Simulation summary

| compound | space group | method | net magnetic moment [μB per atom] | measured |
|---|---|---|---|---|
| KPdCrF6 | R3 | r2SCAN+U | 0.6 | - |
| Tl2HfBr6 | Fm-3m | r2SCAN+rVV10 | 0.0 | - |
| BaGaSiH | P3m1 | HSE06 | 0.0 | - |
| HfMnSb2 | P-3m1 | r2SCAN | 1.1 | - |
| La2MgFeO6 | P21/c | r2SCAN+U | 0.0 | - |
| Mg2AlSbSe5 | P3m1 | r2SCAN | 0.0 | - |
| ThO(CN2) | C2/m | r2SCAN | 0.0 | - |
| Y3PdAl5 | P-62m | r2SCAN | 0.0 | - |
| UPd2Cd2 | I4/mmm | r2SCAN | 0.0 | - |
| CuNi4O5 | C2/m | r2SCAN | 0.0 | - |
| Fe3CoSi4 | R3 | PBE | 0.3 | - |
| MgSn2F6 | Pa-3 | r2SCAN | 0.0 | - |
| Mg8O7(OH)2 | C2/m | r2SCAN+rVV10 | 0.0 | - |
| TiGeBr6 | R-3 | HSE06+D3 | 0.0 | - |
| Hg11Te9 | P3m1 | r2SCAN | 0.0 | - |
| AgIn3As2Te2 | Pmc21 | r2SCAN+rVV10 | 0.0 | - |
| Fe6Ge2P | P-62m | r2SCAN | 1.4 | - |
| NiMn2F6 | P2/m | r2SCAN+U | 0.9 | - |
| γ-NaFeO2 | - | r2SCAN | 0.0 | NaFeO2 (R-3m): saturation moment per atom 1.25 μB (in a saturating field, pulsed-field magnetization to 25 T) |
| Th2CdAl3 | P6/mmm | r2SCAN | 0.0 | - |
| LiSi2N3 | P61 | r2SCAN | 0.0 | - |
| Sr2Zn2O(BO3)2 | P-6 | r2SCAN | 0.0 | - |
| Cs2MnCl6 | Fm-3m | r2SCAN+U+rVV10 | 0.0 | - |
| Na4MnOF4 | P4/nmm | r2SCAN+U | 0.0 | - |